First-principles data

Q: What does SG4 give for orthorhombic silicon diselenide (Ibam) (at a pressure of 1 GPa)?
A: The calculated smallest direct gap is 1.818 eV.

Q: What does DD-r2SCANH give for tetragonal hafnium tin oxide (HfSn<sub>3</sub>O<sub>8</sub>) (P-4m2) (uniaxially strained by -1.5% along [001])?
A: The calculated smallest direct gap is 5.566 eV.

Task: estimate the HSE06 result for tetragonal lead titanate (P4mm) (under +2.4% shear between [100] and [001]).
Answer: calculated smallest direct gap 3.884 eV

Task: estimate the HSE06 result for rhombohedral Zn<sub>5</sub>SSe<sub>4</sub> (R3m).
Answer: calculated smallest direct gap 2.541 eV
When ZnS0.2Se0.8 (P63mc) is measured, the band gap is 2.84 eV (nanostructure, UV-vis absorption edge).

Q: What does HSE06 give for Cs2ThBr5I (I4mm, #107)?
A: The calculated smallest direct gap is 4.857 eV.

Q: What does HSE06 give for antifluorite lithium oxide (under +6.75% shear between [001] and [110])?
A: The calculated smallest direct gap is 7.021 eV.

Task: estimate the r2SCAN+rVV10 result for monoclinic gallium(III) sulfide (uniaxially strained by -1% along [010]).
Answer: calculated smallest direct gap 2.276 eV
Experiment gives unstrained Ga2S3 (Cc) a band gap of 3.2 eV.

Q: What does SCAN give for rhombohedral Mg<sub>5</sub>STe<sub>4</sub> (R3m)?
A: The calculated smallest direct gap is 2.408 eV.